Ti<sub>2</sub>W (I4/mmm) by BEEF-vdW -> formation energy 0.06 eV per atom
LaRuSi<sub>3</sub> (I4mm) by r²SCAN -> formation energy -0.73 eV per atom
LuScRu<sub>2</sub> (Fm-3m) by r²SCAN -> density 10.17 g/cm³, energy above competing phases 7 meV/atom, cohesive energy 5.73 eV/atom, states at Fermi level 0.75 per eV per atom
PtSeO<sub>3</sub> (C2/m) by r²SCAN -> electronic permittivity 5.03
SrMgBi2 (I4/mmm) by r²SCAN -> volume 32.2 Å³ per atom
sodium hexafluoroarsenate(V) (NaAsF<sub>6</sub>) (R-3) by r2SCAN+rVV10 -> calculated least direct gap 6.75 eV
NaSn<sub>5</sub> (Pmmm) by r²SCAN -> density 6.36 g/cm³, energy above competing phases 94 meV/atom, cohesive energy 2.90 eV/atom, states at Fermi level 0.41 per eV per atom
lithium trifluoroberyllate (LiBeF<sub>3</sub>) (P-42<sub>1</sub>c) by r2SCAN+rVV10 -> static dielectric constant 3.1
strontium monoxide (SrO) (P-6m2) by r²SCAN -> volume 16.9 Å³ per atom [experiment: SrO (Fm-3m): volume = 14.99 Å³/atom (diffraction)]
Ba<sub>2</sub>PdTe<sub>4</sub> (Immm), wavelength: 633, thickness: 10 by PBEsol, for the best-conducting or the mean polarisation -> energy of the lowest plasmon for the best-conducting or the mean polarisation 1.44 eV, photon energy at which transitions between bands give an ε2 of 1 for the best-conducting or the mean polarisation 1.28 eV
sodium stannite (Na<sub>2</sub>SnO<sub>2</sub>) (P2<sub>1</sub>2<sub>1</sub>2<sub>1</sub>), gap: G0W0 by the Bethe-Salpeter equation (on r2SCAN's bands) -> binding energy of the lowest singlet exciton by the Bethe-Salpeter equation 0.604 eV, height of the first bright exciton above the lowest singlet 0.000 meV, separation of the lowest singlet from the first that isn't dark 0.000 meV, total oscillator strength of the first bright exciton 2.81 per nm³, best-polarised oscillator strength of the first bright exciton 8.4 per nm³, height of the lowest singlet exciton above the lowest triplet 573.6 meV
antiperovskite Mn3SnN (Pm-3m) by r²SCAN -> spin polarisation of the current, negative for the minority spin 0.0 %, lowest plasma frequency of any direction 2.74 eV, highest plasma frequency of any direction 2.74 eV, resistivity times mean free path 26.0 10⁻¹⁶ Ω m², resistivity times mean free path, along the best axis 26.0 10⁻¹⁶ Ω m², resistivity times mean free path, along the worst axis 26.0 10⁻¹⁶ Ω m²
BiGaO<sub>4</sub> (Cmmm), temperature: 300 by Boltzmann equation in PET-MAD, on a structure that the potential relaxed and DFT didn't -> mean lattice thermal conductivity at 300 K by the Boltzmann equation in a learned potential 17.93 W/(m K), lattice thermal conductivity in its best direction at 300 K by the Boltzmann equation in a learned potential 23.02 W/(m K), lattice thermal conductivity in its worst direction at 300 K by the Boltzmann equation in a learned potential 13.04 W/(m K), ratio of the best direction's lattice thermal conductivity to the worst's at 300 K by the Boltzmann equation in a learned potential 1.77, mean lattice thermal conductivity with one isotope of each element at 300 K by the Boltzmann equation in a learned potential 17.99 W/(m K), mean width of the phonons, as a share of their frequency, at 300 K by the Boltzmann equation in a learned potential 1.6 %
calcium monoaluminate (CaAl<sub>2</sub>O<sub>4</sub>) (P2<sub>1</sub>) by r²SCAN -> electronic permittivity 2.77, lowest optical vibration 90 cm⁻¹, highest vibration at Γ, with the longitudinal shift 941 cm⁻¹, polar coupling factor 1/ε∞ − 1/ε0 0.246
lithium digermanate (Li<sub>2</sub>Ge<sub>2</sub>O<sub>5</sub>) (Ccc2) by r²SCAN -> static dielectric constant 5.8
Sn3SbP4 (Pm-3m) by r²SCAN -> density 5.81 g/cm³, states at Fermi level 0.294 per eV per atom
La2Bi (I4/mmm) by r2SCAN+rVV10 -> density 7.98 g/cm³, energy above competing phases -30 meV/atom, cohesive energy 4.60 eV/atom, states at Fermi level 0.85 per eV per atom
LiMg2Ga3 (P-3m1) by r2SCAN, for the best-conducting or the mean polarisation -> energy of the lowest plasmon for the best-conducting or the mean polarisation 13.24 eV
MgHf4Se8 (R-3m) by r²SCAN -> root-mean-square Fermi velocity 5.09 10⁵ m/s, ratio of the middle to the lowest plasma frequency 2.2
Sc4C3 (I-43d), temperature: 600, bands: hse06, carriers: electrons, doping: 19 by AMSET without the carriers' screening of phonons (r2SCAN's bands fitted to HSE06's, with spin-orbit coupling) -> mobility of electrons at 600 K by AMSET along the second-best axis 36 cm²/(V s), share of polar phonons in the pure crystal's scattering of electrons at 600 K 92 %, rate at which polar phonons scatter electrons in the pure crystal at 600 K 70.9 per ps, conductivity with 10¹⁹ electrons per cm³ at 600 K by AMSET 51 S/cm, Seebeck coefficient with 10¹⁹ electrons per cm³ at 600 K by AMSET -379 μV/K
Li2TmCuO4 (C2/m) by r²SCAN (remark: 4f moments left out) -> net magnetic moment 0.00 μB per atom
Zn<sub>4</sub>P<sub>5</sub>I (I-4) by the Wannier-Mott model (on r2SCAN's masses and permittivity) -> radius of the exciton by the Wannier-Mott model 14.8 Å, binding energy of the exciton by the Wannier-Mott model 0.054 eV
Rb<sub>3</sub>YF<sub>6</sub> (Fm-3m) by HSE -> calculated least direct gap 7.93 eV
MgCrO<sub>4</sub>·5H<sub>2</sub>O (P-1) by r2SCAN+rVV10 -> density 2.08 g/cm³, energy above competing phases -9 meV/atom, cohesive energy 4.03 eV/atom [experiment: density = 1.954 g/cm³ (triclinic, from specific gravity)]